Computed values

crystal, space group, system, theory, remark, result, expt.
Ag₂MnSnS₄ (silver manganese tin sulfide), I4̄2m, +2% biaxial strain in the (001) plane, revTPSS, doubtful, N(E) within ~0.2 eV of EF 0.035 states/eV per atom; spin polarization near EF 20.19 %, -
Fe3CoNi, R3m, -, DFT-PBEsol, doubtful, magnetic moment 1.65 Bohr magnetons per atom, -
rock-salt YN, Fm-3m, -, MACE-MPA-0 (machine-learned potential), -, atomic volume 14.8 Å3/atom, volume 14.65 Å³/atom (diffraction)
Na₂SrCdSb₂ (sodium strontium cadmium antimonide), Pmc2₁, -, PET-MAD-S 1.6 (machine-learned potential), -, incompressibility 30 GPa, -
TiO₂ (titanium oxide), P3₂21, -, DFT-PBEsol, -, atomic volume 19.7 Å3/atom, TiO2 (P42/mnm): volume 10.39 Å³/atom (diffraction)
Lu₄AlNbO₁₀ (lutetium aluminum niobium oxide), Cc, +4.5% biaxial strain in the (001) plane, HSE03, -, calculated bandgap 4.90 eV, -
TlBiCr₂O₆ (thallium bismuth chromium oxide), Pmm2, on the lattice of TlBiMo2O6, hybrid DFT (HSE06), -, calculated bandgap 0.00 eV, -
S1 Se1 Zr1, R3m, on the lattice of SnSSe, rev-vdW-DF2, -, calculated minimum direct band gap 0.210 eV, -
NbS₂ (niobium sulfide), -, "2D form, +1.5% uniaxial strain in its plane, at right angles to a shortest lattice vector", DFT-PBEsol, -, WF 6.10 eV, -
Sr₂HfPbO₆ (strontium hafnium lead oxide), Fm3̄m, on the lattice of Sr2TiPbO6, LAK, -, calculated bandgap 3.84 eV, -
PdBr₂ (palladium bromide), C2/c, +3.6% shear strain between [001] and [010], PBE0@PBE, -, calculated minimum direct band gap 2.962 eV, -
Hg2ZnTe3, C2, "+2% biaxial strain in the (001) plane, other dimensions held", Stillinger-Weber (force field), doubtful: it relaxed to a cell whose proportions differ from the given one's by over 8%, ⟨σ∥⟩ (tension positive) 0.640 GPa, -
rocksalt KCl, -, -, DFT-PBE, -, Voigt–Reuss–Hill shear modulus 9.25 GPa; Hill-averaged Young's modulus 23.38 GPa; second-order elastic constant C11 36.74 GPa; second-order elastic constant C12 6.34 GPa; second-order elastic constant C44 6.56 GPa, "shear modulus 9.44 GPa, Young's modulus 25 GPa (cubic, 293 K, polycrystalline average calculated from single-crystal elastic data), C11 40.95 GPa (adiabatic), C12 7 GPa (single crystal, ultrasonic), C44 6.35 GPa (single crystal, 300 K)"
ScNbO4, P-4m2, -, DFT-PBE, -, atomic volume 10.8 Å3/atom, -
C1 S1 W1, C2/m, -, DFT (r2SCAN), -, atomic volume 11.9 Å3/atom, -
Sc₅InN₆ (scandium indium nitride), Cmmm, +0.75% biaxial strain in the (100) plane, optB88-vdW, doubtful, hole effective mass mh* harmonically averaged over directions 0.515 mₑ, -
ZrN (zirconium nitride), P6₃/mmc, -, DFT-PBEsol, without LO-TO splitting, ω_max(Γ) 645 cm-1, -
ordered WS₁.₂₅Se₀.₇₅, Cm, +1% biaxial strain in the (100) plane, PBE+D3(BJ), -, longest W–neighbour distance in the first coordination sphere 2.545 Å; ε⊥ (normal to the (100) plane) -0.344 %, -
Sr3HfVO7, I4mm, -, CHGNet 0.3.0 (machine-learned potential), -, Voigt–Reuss–Hill shear modulus 58.66 GPa; Hill-averaged Young's modulus 152.3 GPa; second-order elastic constant C11 239.6 GPa; second-order elastic constant C12 64.51 GPa; second-order elastic constant C13 77.49 GPa; second-order elastic constant C33 217.0 GPa, -
NaCrO₂ (sodium chromium oxide), C2/m, -4.5% biaxial strain in the (001) plane, DFT (LDA), -, magnetic moment 0.00 Bohr magnetons per atom, -
C1 Ca2 O6 Si1, R32, -, DFT-PBEsol, -, me* 0.70 mₑ, -
Mn7CuPt2O12, C2, -, PBE+U, -, E_f -1.55 eV/atom, -
Br2 Ca6 Cl1 Sb3, P31m, -, PBE+D3(BJ), -, calculated bandgap 1.47 eV, -
Bi2 Ge1 Hg1, P3m1, -, PET-MAD-S 1.6 (machine-learned potential), -, atomic volume 35.9 Å3/atom, -